According to GGA-PBE, trigonal V2Al9Pb3 (P-3m1) has a volume of 21.1 Å³/atom.
At the PET-OMat-S (machine-learned potential) level, hexagonal MgCo6Si6 (P6/mmm) shows a bulk modulus of 184 GPa.
According to DFT-LDA, In4PAs3 (Pmm2) (+3.6% biaxial strain in the (001) plane) has a mean in-plane stress, positive in tension of 2.569 GPa.
At the PBE0@PBE level, tetragonal InGaPAs (P-4m2) ((001) in-plane biaxial strain of -0.75%) shows a calculated band gap of 1.86 eV.
At the rVV10 level, PtMoS2Te2 (P3m1) shows a density of states within about 0.2 eV of the Fermi level of 0.583 states/eV per atom.
According to AM05, RuCoPdSi6 (I4mm) has a density of states within about 0.2 eV of the Fermi level of 0.409 states/eV per atom.
Experiment gives AlGaO3 (alloy, R-3c) a band gap of 6.45 eV (film, XPS energy-loss onset). At the SCAN level, monoclinic AlGaO3 (Cm) shows a calculated smallest direct gap of 3.524 eV.
According to GGA-PBE, orthorhombic HfZr3O8 (Pmm2) has an energy of formation of -3.45 eV/atom.
According to SCAN, orthorhombic TaNbW2Se8 (Pmm2) has a density of states within about 0.4 eV of the Fermi level of 0.335 states/eV per atom.
According to GGA-PBEsol, In3AlO6 (R32) has an energy of formation of -1.99 eV/atom.
At the rVV10 level, WMo3O12 (Pm) (-1% uniaxial strain along [100]) shows a volume of 12.8 Å³/atom.
According to GGA-PBEsol, orthorhombic ZrHfSiGe (Pmmm) has a calculated band gap of 0.00 eV.
According to GGA-PBE, orthorhombic Er2Ni3Sn5 (Ibam) has an energy of formation of -0.41 eV/atom.
According to optB88-vdW, Pb4S2SeTe (P2/m) (-1.5% biaxial strain in the (001) plane) has an energy relative to the unstrained cell of 3.031 meV/atom and a mean in-plane stress, positive in tension of -1.105 GPa.
Experimentally, NaBr (Fm-3m) has a Debye temperature of 225 K (from elastic constants at 4.2 K). At the PET-MAD-S 1.6 (machine-learned potential) level, rocksalt sodium bromide shows an elastic Debye temperature of 227.7 K.
According to DFT-LDA, zincblende tantalum mononitride has a density of states within about 0.2 eV of the Fermi level of 0.621 states/eV per atom and a mean Fermi velocity of 3.980 10⁵ m/s.
At the PET-OMAD-S (machine-learned potential) level, orthorhombic Sr3ZrSn2O9 (Cmmm) shows a volume of 13.6 Å³/atom.
At the GGA-PBEsol level, monoclinic LuScFe4O8 (C2/m) (remark: not the ground state) shows a lattice constant a of 16.62 Å, a lattice constant b of 3.380 Å, a lattice constant c of 5.844 Å, a density of 5.820 g/cm³, a mean distance to the nearest neighbour of 1.985 Å and a β of the conventional cell of 96.80 °.
Measurements on unstrained NaCrSe2 (R-3m) find a saturation moment per atom of 0.75 μB (single crystal, in a saturating field, 2 K, SQUID magnetometry). At the SCAN level, rhombohedral NaCrSe2 (R-3m) (+1.5% shear deformation between [0001] and [1-100]) shows a net moment of 0.75 μB/atom.
According to GGA-PBEsol, a 2D slab of vanadium disulfide (constrained to the SnS2 lattice) has a mean distance to the nearest neighbour of 2.433 Å, a height between the outermost atoms of 2.444 Å and a mean distance from the V site to its 6 nearest neighbours of 2.433 Å.
At the DFT-LDA level, tetragonal CoNiSi2 (P4mm) shows an energy of formation of -0.57 eV/atom.
According to WC, rock-salt MgS (Fm-3m) (-1.5% uniaxial strain along [001], other dimensions held) has a calculated band gap of 2.55 eV.
According to HSE06@PBE, trigonal Zn2SnTe3 (P3m1) (constrained to the Zn2GeTe3 lattice) has a calculated smallest direct gap of 1.466 eV.
At the GGA-PBE level, monoclinic GeSi2N4 (Pm) (+1.5% [100] uniaxial strain) shows a mean electron mass of 0.40 m_e.